Within PBE, a two-dimensional crystal of WRe2S6 (tungsten rhenium sulfide) is found to have a calculated minimum vertical band gap of 0.554 eV.

Within LDA, corundum-type In2O3 in R-3c (+2% biaxial strain in the (0001) plane, other dimensions held) is found to have a calculated minimum vertical band gap of 0.878 eV. As measured, unstrained In2O3 (bixbyite, Ia-3) has a band gap of 2.93 eV.

Within HSE06@PBE, Al2InGaO6 in P-6m2 is found to have a calculated minimum vertical band gap of 3.398 eV.

Within rev-vdW-DF2, SrCaGaTaO6 in I-4 (+2.4% biaxial strain in the (001) plane) is found to have a calculated minimum vertical band gap of 4.185 eV.

Within PBE, ordered Ga0.875Al0.125N in P3m1 (+2% biaxial strain in the (0001) plane) is found to have a calculated minimum vertical band gap of 1.903 eV.

Cu2PbZrSe4 in Pm was studied in PBEsol (remark: doubtful: the gap is so narrow that the bands may be crossed or inverted), where its calculated minimum vertical band gap equals 0.303 eV.

Within GLLB-SC, ordered Mg0.75Zn0.25O in Pm-3m (+0.5% uniaxial strain along [110]) is found to have a calculated minimum vertical band gap of 4.941 eV.

rhombohedral MoS2 (-3% biaxial strain in the (0001) plane, other dimensions held) was studied in HSE06@PBE, where its calculated minimum vertical band gap equals 2.691 eV.

Within rSCAN, Ag6AsPO8 in P23 is found to have a calculated minimum vertical band gap of 0.388 eV.

Within HSE06, a two-dimensional crystal of MgGeI4 is found to have a calculated minimum vertical band gap of 3.299 eV.

Within LDA (VWN), CaMg2Sb2 (calcium magnesium antimonide) in P-3m1 is found to have a calculated minimum vertical band gap of 1.325 eV.

SrHfO3 (strontium hafnium oxide) in P4/mbm (-3% biaxial strain in the (110) plane) was studied in PBE0@PBE, where its calculated minimum vertical band gap equals 6.213 eV. Experiment gives SrHfO3 (Pnma) a band gap of 6.1 eV (film, spectroscopic ellipsometry).

ordered PbZr0.5Ti0.5O3 in Pmm2 (+2.4% biaxial strain in the (010) plane) was studied in r2SCAN+rVV10, where its calculated minimum vertical band gap equals 2.819 eV.

Zn2SnGeO6 in R3 was studied in LDA, where its calculated minimum vertical band gap equals 2.078 eV.

antifluorite Mg2Si was studied in PBE0, where its calculated minimum vertical band gap equals 3.258 eV. In the lab, Mg2Si (Fm-3m) shows a smallest direct gap of 2.17 eV (roughly, at 77 K, by reflectivity).

Within revPBE, a two-dimensional crystal of HfSSe is found to have a calculated minimum vertical band gap of 0.809 eV.

ordered Mg0.5Zn2.5SnTe4 in P3m1 was studied in HSE06@PBE, where its calculated minimum vertical band gap equals 1.563 eV.

β-Si3N4 in P63/m was studied in GFN1-xTB (tight binding), where its calculated minimum vertical band gap equals 5.208 eV. Experiment gives Si3N4 (Fd-3m) a band gap of 5.05 eV.

LuH2Cl in P6/mmm was studied in r²SCAN, where its calculated minimum vertical band gap equals 1.428 eV.

Sn3SSe5 in P3m1 was studied in HSE06, where its calculated minimum vertical band gap equals 1.434 eV. In experiments on Sn3SSe5 (alloy, P-3m1), the optical gap is 1.41 eV (300 K, piezoreflectance).

wurtzite BP in P63mc was studied in GW (G0W0 from PBE), where its calculated minimum vertical band gap equals 3.594 eV. In experiments on BP (F-43m), the smallest direct gap is 4.25 eV (film, photo- and electroreflectance).

PdCdP4 (palladium cadmium phosphide) in Pc (on the lattice of PdZnP4) was studied in PW91, where its calculated minimum vertical band gap equals 0.608 eV.

AlB2N3 in Cmcm was studied in LDA, where its calculated minimum vertical band gap equals 2.634 eV.

Within HSE06@PBE, AlB3N4 in Pm (+2% uniaxial strain along [100], other dimensions held) is found to have a calculated minimum vertical band gap of 5.035 eV.

Within LDA, ScInGa2O6 (scandium indium gallium oxide) in P-3m1 (+1.5% shear strain between [0001] and [1-100]) is found to have a calculated minimum vertical band gap of 1.962 eV.

MoSSe in P-6m2 (+1.5% biaxial strain in the (0001) plane) was studied in PBE+D3(BJ), where its calculated minimum vertical band gap equals 0.691 eV.

Within HSE06, BaFe2ZrO6 (barium iron zirconium oxide) in R3 is found to have a calculated minimum vertical band gap of 3.533 eV and a maximum site-projected spin moment of 4.117 μB.

Within HSE06, tetragonal BaTiO3 in P4mm (+0.5% biaxial strain in the (001) plane) is found to have a calculated minimum vertical band gap of 3.510 eV. Measurements on unstrained BaTiO3 (tetragonal, P4mm) find a smallest direct gap of 3.13 eV (single crystal, 298 K, from k^2 extrapolation, optical absorption edge).

Within HSE06@PBE, Al7N2P3As2 in Cm is found to have a calculated minimum vertical band gap of 1.679 eV.

A sheet of PbSe (+1.2% biaxial strain in its plane) was studied in LAK, where its calculated minimum vertical band gap equals 1.889 eV.

LaSc2S4I in P4/mmm (-3% uniaxial strain along [100]) was studied in HSE03, where its calculated minimum vertical band gap equals 1.337 eV.

zinc-blende Si0.5Ge0.5 was studied in HSEsol, where its calculated minimum vertical band gap equals 2.083 eV.